First-principles data

Crystal & Space group & Case & Method & Remark & Result & expt. \\
\hline
GeSi5 & I-4m2 & B substituting for Si (site 1 of 3), 1 in 25 & PBE & doubtful: the k-points may have missed a band edge, or a crossing of bands & calculated widest gap in the density of states around E$_{F}$ 0.565 eV & - \\
monoclinic platinum palladium telluride (PtPdTe$_{4}$) & P2$_{1}$/c & (010) facet, 6.8 Å slab & LDA & doubtful: it includes the strain energy of another functional's geometry & surface energy σ 0.56 J/m² & - \\
hexagonal bismuth tellurochloride & P6$_{3}$mc & - & PET-OMat-S (machine-learned potential) & doubtful: it includes the strain energy of another functional's geometry & ΔH$_{f}$ -0.66 eV atom⁻¹ & formation enthalpy = -165.2 kJ/mol, or -0.5709 eV/atom (298 K, from decomposition vapour pressure data) \\
Sn$_{2}$HfTe$_{5}$Se & - & two-dimensional crystal & PBEsol & - & electronic density of states near the Fermi level (within about 0.4 eV) 0.345 states/eV per atom; ΔE$_{mix}$ vs. isostructural 2D HfSn$_{2}$Se$_{6}$ and 2D HfSn$_{2}$Te$_{6}$ -20.93 meV per atom & - \\
rhombohedral AlIn$_{4}$N$_{2}$Sb$_{3}$ & R3m & - & PBEsol & doubtful & electronic density of states near the Fermi level (within about 0.2 eV) 0.227 states/eV per atom & - \\
triclinic ordered Si$_{0.5}$Ge$_{1.5}$N$_{2}$O & P1 & - & PBEsol & - & volume per atom 13.3 Å³/atom & - \\
chalcopyrite cadmium germanium arsenide & - & (110) facet, 6.3 Å slab & PBEsol & - & surface energy σ 0.59 J/m² & - \\
hcp ruthenium & - & (10$\bar{1}$0) facet, 9.3 Å slab & PBEsol & - & mean nearest-neighbour distance 2.594 Å; geometric slab thickness excluding atomic radii 7.522 Å; min. internuclear distance 2.577 Å & - \\
orthorhombic Ta$_{3}$CN$_{2}$ & Amm2 & (010) facet, 13.8 Å slab & PBE & - & WF 4.41 eV & - \\
Hf2Zr3S10 & C2/m & sheet, 1 layer & PBE+D3(BJ) & - & E$_{vac}$ − E$_{CBM}$ 5.27 eV & - \\
rhombohedral indium gallium oxide (InGaO$_{3}$) & R3c & point defect Zn$_{Ga}$, 25% Zn substitution & PBE0+D3(BJ) & - & calculated HOMO-LUMO energy gap ΔE$_{HL}$ 0.000 eV; net spin magnetisation per cell 1 μ_B; maximum site-projected spin moment 0.204 μ_B & - \\
Y2S3 & Pbcn & - & PBEsol & - & ΔH$_{f}$ -2.11 eV atom⁻¹ & Y2S3 (P21/m): formation enthalpy = -1180 kJ/mol (298 K) \\
orthorhombic intermetallic YCu$_{4}$Al$_{8}$ & Immm & neutral point defect Vac$_{Cu}$, 26-atom cell, chemical potentials of the pure elements & PBEsol & - & formation energy E$_{f}$ 0.99 eV & - \\
hexagonal sodium gold telluride (NaAuTe) & P6$_{3}$/mmc & point defect Sb$_{Te}$, 1 out of 8 & PBEsol & - & unit cell dimension a 4.606 Å; unit-cell parameter c 8.552 Å; avg. dopant–NN distance (3 neighbors) 2.608 Å; ΔV$_{atom}$/V$_{atom}$ 0.732 % & - \\
Mg3Zn2O5 & R-3m & N substituting for O (site 3 of 3), 1 in 20 & r2SCAN+D3(BJ) & doubtful: it includes the strain energy of another functional's geometry & substitution energy E$_{sub}$ 5.34 eV & - \\
trigonal ordered WS$_{0.25}$Se$_{1.75}$ & P3m1 & neutral point defect S$_{i}$, supercell size: 36 atoms & PBE0@PBE & - & calculated widest gap in the density of states around E$_{F}$ 1.608 eV; calculated HOMO-LUMO energy gap ΔE$_{HL}$ 1.608 eV & - \\
SnPbGe2Se4 & Pm & - & rVV10 & - & harmonic average of the effective mass of holes over crystal directions 0.356 m0; G$_{VRH}$ 14.52 GPa; aggregate Young's modulus Y (VRH) 37.41 GPa; max. Γ phonon freq. (computed cell) 201.7 1/cm; VRH Poisson's ratio 0.288 & - \\
hexagonal intermetallic Cu$_{2}$GaBi & P$\bar{6}$m2 & (11$\bar{2}$0) facet, 6.1 Å slab & PBEsol & - & mean nearest-neighbour distance 2.522 Å; geometric slab thickness excluding atomic radii 4.567 Å; min. internuclear distance 2.431 Å & - \\
rhombohedral iron palladium & R$\bar{3}$m & - & MEAM (force field) & - & C$_{44}$ 30.84 GPa; VRH Poisson's ratio 0.372; aggregate compressional wave velocity V$_{P}$ 4.863 km s⁻¹; polycrystalline transverse sound velocity 2.198 km s⁻¹; Debye temperature from elastic wave velocities 308.5 K & - \\
Au4Ag & Immm & (001) surface, 22.1 Å film & r2SCAN+D3(BJ) & - & electronic density of states near the Fermi level (within about 0.2 eV) 0.255 states/eV per atom & - \\
1T-SnSSe & - & two-dimensional crystal, 4 ML & LDA & - & calculated bandgap 0.41 eV & SnSSe (alloy, P-3m1): band gap = 1.59 eV (nanostructure, diffuse reflectance) \\
rhombohedral IGZO & R3m & neutral point defect H$_{i}$, 28-atom cell, chemical potentials of the pure elements & MACE-MPA-0 (machine-learned potential) & - & formation energy E$_{f}$ 0.37 eV & - \\
ScGa3O6 & Cm & neutral Ga vacancy (site 2 of 3), 30-atom cell & PBE & - & calculated widest gap in the density of states around E$_{F}$ 2.292 eV; calculated HOMO-LUMO energy gap ΔE$_{HL}$ 0.017 eV & - \\
Li2NbBiO6 & R-3 & (11-20) surface, 7.8 Å film & PBE & doubtful: it includes the strain energy of another functional's geometry & surface energy σ 0.92 J/m² & - \\